[PBEsol+DMFT] Pd₂PtHg₂O₈ (C2/m): calculated band gap = 1.3 eV
[r2SCAN+D3(BJ)] F (C2/m) (remark: doubtful): effective mass of electrons = 1.81 mₑ
[Stillinger-Weber (force field)] CdHgZn₆Te₈ (Cm), +3% uniaxial strain along [010]: volume per atom = 30 Å^3/atom
[DFT-HSE06] MgHf₄N₅ (Immm): volume per atom = 11 Å^3/atom
[PET-OMat-S (machine-learned potential)] PtPdSi2 (R3m): bulk elastic modulus = 142 GPa
[DFT-HSE06] Rb₂KIn₃Sb₂ (R3̄m): average DOS within approximately ±0.2 eV of the Fermi level = 0.644 states/eV per atom
[MACE-MPA-0 (machine-learned potential)] Y2Ni2Sn (Immm): volume per atom = 20 Å^3/atom
[DFT-PBEsol] ZrCuGe (I4/mmm): calculated band gap = 0.0 eV
[DFT-HSE06] Al₂B₆N₅P₃ (P3m1): calculated minimum direct energy gap = 1.897 eV, median energy of optical excitations = 8.486 eV
[HSE06+D3] C5FeO5 (C2/c), -2.4% biaxial strain in the (100) plane: volume per atom = 15 Å^3/atom [observed: unstrained C5FeO5 (C2/c): volume = 16.01 Å³/atom (diffraction)]
[rSCAN] AgF₂H (R3̄m), +2% biaxial strain in the (0001) plane: calculated band gap = 1.9 eV
[DFT-r2SCAN] CaMn2O3 (Immm): hole eff. mass (directional harmonic avg.) = 1.129 mₑ, maximum local spin moment = 4.528 μB
[MN15] CoSnBr6 (R-3): magnetic moment per atom = 0.4 μB/atom
[DFT-PBEsol] ordered MgSe₀.₅Te₀.₅ (P4̄m2): lowest Γ-point phonon frequency excluding acoustic modes (imaginary reported as negative) = 63.01 cm-1, ⟨ε∞⟩ = 5.238, n∞ (orientational average) = 2.289
[DFT-r2SCAN] Ti3AuIn2 (P4/mmm), -1.5% biaxial strain in the (001) plane (remark: doubtful): strain energy = 4.617 meV atom⁻¹
[DFT-PBEsol] Sc4Li3Zn (P4/mmm): average DOS within approximately ±0.2 eV of the Fermi level = 1.345 states/eV per atom, Hill-averaged shear modulus GH = 22.31 GPa, isotropic Young's modulus in the Voigt–Reuss–Hill (VRH) scheme = 57.25 GPa, elastic stiffness constant C11 = 64.91 GPa, elastic stiffness constant C12 = 38.76 GPa, elastic stiffness constant C13 = 35.43 GPa
[PBEsol+DMFT] C15 ZrCo₂ (Fd3̄m): largest lasting magnetic moment of any d shell in the paramagnetic regime = 0.233 μB, max. d-shell μ_inst = 1.479 μB, m*/m_band = 1.413
[DFT-r2SCAN] MgGa₂Se₃Te (C2): volume per atom = 27 Å^3/atom
[MACE-MPA-0 (machine-learned potential)] Li₄UO₅ (I4/m): lowest Γ-point phonon frequency excluding acoustic modes (imaginary reported as negative) = 163.8 cm-1
[DFT-r2SCAN] Ga₅AlN₆ (Pmm2): S-wave velocity of the polycrystalline material = 4.505 km s⁻¹, ΘD (elastic) = 665.0 K
[DFT-r2SCAN] IrGa₄Al (I4/mcm), -2.4% biaxial strain in the (001) plane (remark: doubtful: the average over energy may be far from the value at the Fermi level itself, and can even change the other way): average DOS within approximately ±0.4 eV of the Fermi level = 0.361 states/eV per atom
[DFT-HSE06] Rb₂Sc₂Bi₂Te (I4/mmm) (remark: doubtful: it includes the strain energy of another functional's geometry): heat of formation = -0.7 eV atom⁻¹
[DFT-r2SCAN] Mn₅Ge (R32) (remark: not the ground state): average DOS within approximately ±0.2 eV of the Fermi level = 0.579 states/eV per atom, spin polarization near EF = -22.21 %, maximum local spin moment = 3.670 μB
[DFT-HSE06] double perovskite Ca₃WO₆, at 4.5 GPa: volume per atom = 13 Å^3/atom [observed: Ca3WO6 (P21/c) at ambient pressure: volume = 12.91 Å³/atom (diffraction)]